Computed values

Q: What does GGA-PBEsol give for tetragonal MgLa2P2 [P4/mbm, #127]?
A: The electronic density of states near the Fermi level (within about 0.2 eV) is 0.233 states/eV per atom, the G_H is 46.76 GPa, the Hill-averaged Young's modulus is 115.6 GPa, the C11 is 116.7 GPa, the C12 is 36.42 GPa and the C13 is 52.67 GPa.

In the lab, Cd0.25Zn0.75S (alloy, P63mc) shows a band gap of 3.2 eV (film, optical absorption).
Task: estimate the PBE0 result for monoclinic Zn3CdS4 [Pm, #6].
Answer: calculated VBM–CBM gap 3.57 eV

Q: What does r²SCAN+SOC give for the neutral strontium self-interstitial (Sr_i) in tetragonal Sr2IrPt3Ge4 [P-4m2, #115] (30-atom cell, from the pure elements) (remark: doubtful: it includes the strain energy of another functional's geometry)?
A: The E_f is 4.19 eV.

Q: What does r²SCAN give for AuGaTe2 [I-42d]?
A: The atomic volume is 30.0 Å³ per atom.

Task: estimate the r²SCAN result for a (100) slab of orthorhombic TaWMo4 [Cmmm, #65] (6.7 Å film).
Answer: mean nearest-neighbour distance 2.690 Å, film thickness t from the outermost nuclear positions 4.469 Å and separation of the closest pair of atoms 2.649 Å

Q: What does WC give for a carbon atom occupying a nitrogen lattice site (C_N) (site 1 of 7) in tetragonal Hf3Ti4N7 [I4mm, #107] (7.14% C)?
A: The electronic density of states near the Fermi level (within about 0.4 eV) is 0.371 states/eV per atom.

Task: estimate the r²SCAN result for a (110) slab of cubic MnNiSn [F-43m, #216] (6.1 Å film).
Answer: vacuum work function 4.33 eV

Q: What does SOGGA give for Sn3Ge6Si [Cm]?
A: The electronic density of states near the Fermi level (within about 0.4 eV) is 0.065 states/eV per atom.

Task: estimate the PET-OMat-S (machine-learned potential) result for a silver atom occupying a cadmium lattice site (Ag_Cd) in monoclinic Cs4CdZnPb2 [C2/m, #12] (1 in 4).
Answer: substitution energy 0.29 eV

Q: What does r²SCAN+D3(BJ)-ATM give for a (100) slab of tetragonal Mg3WRh4 [I4/mmm, #139] (4.3 Å film) (remark: doubtful)?
A: The electronic density of states near the Fermi level (within about 0.2 eV) is 0.466 states/eV per atom.

Task: estimate the rVV10 result for a neutral vacancy on the tantalum sublattice (V_Ta) (site 1 of 2) in trigonal Ta2W2SSe7 [P3m1, #156] (48-atom cell, from the pure elements).
Answer: E_f 3.23 eV

Q: What does AM05 give for a neutral vacancy on the palladium sublattice (V_Pd) in orthorhombic RbKPdBr4 [Pmmm, #47] (28-atom cell)?
A: The calculated widest gap in the density of states around E_F is 1.885 eV and the calculated occupied-unoccupied gap is 0.350 eV.

Q: What does AM05 give for orthorhombic Zr3C2 [Immm, #71]?
A: The calculated VBM–CBM gap is 0.00 eV.

When YTlP2Se6 (P21) is measured, a = 6.767, b = 7.544, c = 10.218 Å (single crystal, single-crystal X-ray diffraction, on the paper's own axes).
Q: What does r²SCAN give for monoclinic YTlP2Se6 [P2_1, #4]?
A: The unit-cell parameter a is 6.814 Å, the cell length b is 7.610 Å and the cell length c is 10.38 Å.

Task: estimate the GGA-PBEsol result for a (110) film of MgLaNiAl (about 8 Å thick (on the ordered crystal's own axes), with In for the outermost Al).
Answer: vacuum work function 4.04 eV

Q: What does GGA-PBEsol give for a (0001) slab of hexagonal MnNi3 [P6_3/mmc, #194] (8.1 Å film)?
A: The net magnetic moment μ is 1.26 μ_B/atom.

In the lab, W (Im-3m) shows a mean surface energy of 2.9 J/m².
Q: What does CHGNet 0.3.0 (machine-learned potential) give for the (311) surface of W [Pm-3n] (4.4 Å film)?
A: The surface energy per unit area is 2.65 J m⁻².

Task: estimate the r²SCAN result for Ba3SrAu2O [Immm].
Answer: atomic volume 32.1 Å³ per atom

Q: What does HISS give for rhombohedral Ge5Si4C [R3m, #160]?
A: The calculated VBM–CBM gap is 0.00 eV.

Q: What does LDA give for a neutral Mg interstitial in MgPb2SnS4 [P-1] (32-atom cell, from the pure elements) (remark: doubtful: it includes the strain energy of another functional's geometry)?
A: The E_f is 0.91 eV.

Task: estimate the LDA result for δ-FeAl3Si2 [Pbcn, #60].
Answer: heat of formation -0.29 eV per atom

Q: What does LDA give for a neutral vacancy on the boron sublattice (V_B) (6-fold site) in hexagonal IrB3 [P6_3/mmc, #194] (32-atom cell)?
A: The electronic density of states near the Fermi level (within about 0.4 eV) is 0.381 states/eV per atom.

Task: estimate the optB86b-vdW result for monoclinic YSc2H3I6 [Cm, #8] (remark: doubtful).
Answer: electron effective mass m* 1.28 m0

Task: estimate the HSE result for a (001) slab of cubic SnN2 [Pa-3, #205] (5.1 Å film).
Answer: CBM depth below vacuum 3.48 eV